Computed values

Ca2HoZn3 (P4/mmm), (103) surface by DFT (r2SCAN) → surface energy 0.91 J/m2
(111)-oriented Nb₂Co surface (I4/mcm, #140), non-spin-polarized by DFT (r2SCAN) → surface energy 2.76 J/m2
La₂GaN₃ (C2/c, #15) by r2SCAN+rVV10 → lattice thermal conductivity in its best direction at 300 K by the Boltzmann equation in r2SCAN 3.35 W/(m K)
LiTaIr₂ (Fm3̄m, #225), non-spin-polarized by DFT (r2SCAN) → energy of formation -0.68 eV/atom
ZnAl₂GeN₄ (I4̄2m, #121) by DD-RSH-CAM with spin-orbit coupling → calculated band gap 4.87 eV
beta-Ca₃Al₂N₄ by DFT (r2SCAN) → lattice thermal conductivity along a at 300 K by the Boltzmann equation in r2SCAN 5.45 W/(m K), lattice thermal conductivity along b at 300 K by the Boltzmann equation in r2SCAN 5.50 W/(m K), lattice thermal conductivity along c at 300 K by the Boltzmann equation in r2SCAN 6.41 W/(m K), free path beyond which half of the heat is carried at 300 K by the Boltzmann equation in r2SCAN 43.6 nm, mean lattice thermal conductivity with one isotope of each element at 300 K by the Boltzmann equation in r2SCAN 5.84 W/(m K), share of the heat-carrying phonons' scattering that is by four-phonon collisions at 300 K by the Boltzmann equation in r2SCAN 8.5 %
CrB₄ (Pnnm, #58) by DFT (r2SCAN) → bulk modulus 282 GPa; vs experiment: bulk modulus 230 GPa (powder, high-pressure X-ray diffraction)
(110)-oriented PbGe₃ surface (P4̄m2, #115) by DFT (r2SCAN) → work function 4.44 eV